Calculated properties

Calculations on Sn3N4 (tin nitride) (space group I-43d, #220) with WC yield a volume per atom of 14.6 Å3/atom.

Calculations on ordered InP0.5Sb0.5 (space group P-4m2, #115) with r²SCAN+rVV10 yield a volume per atom of 29.9 Å3/atom.

With Stillinger-Weber (force field), we obtain for Zn6SeTe5 (space group P3m1, #156) (uniaxial strain ε = +2% along [1-100]) a volume per atom of 27.6 Å3/atom.

With PBE+D3(BJ), we obtain for RbBH8O7 (space group P-1, #2) a volume per atom of 9.9 Å3/atom.

With GFN1-xTB (tight binding), we obtain for ordered Sn0.375Ge0.625 (space group Pm, #6) a volume per atom of 27.2 Å3/atom.

With MACE-MPA-0 (machine-learned potential), we obtain for Ba2CuTeO6 (space group I4/mmm) (+3% biaxial strain in the (110) plane) a volume per atom of 15.1 Å3/atom. Measurements on unstrained Ba2CuTeO6 (I4/m) find a volume of 13.50 Å³/atom (diffraction).

Calculations on ZrHfInC (space group P-6m2, #187) with PET-OMat-S (machine-learned potential) yield a volume per atom of 18.1 Å3/atom.

Calculations on TiO2 (space group P3221) (-1.6% biaxial strain in the (0001) plane) with GFN1-xTB (tight binding) yield a volume per atom of 16.8 Å3/atom. As measured, unstrained TiO2 (P42/mnm) has a volume of 10.41 Å³/atom (diffraction).

With PBE+D3(BJ), we obtain for Mo4S7Se (space group P3m1) a volume per atom of 17.5 Å3/atom.

With LDA, we obtain for Zr2CN (space group C2/m, #12) (uniaxial strain ε = -0.8% along [010]) a volume per atom of 12.0 Å3/atom.

With PBE, we obtain for Zn4S3O (space group P-43m, #215) a volume per atom of 18.0 Å3/atom.

Calculations on ordered Ge0.5Si0.5O2 (space group C2, #5) (C2 site ordering, fraction of unlike pairs = 75%) with SevenNet-l3i5 (machine-learned potential) yield a volume per atom of 16.3 Å3/atom.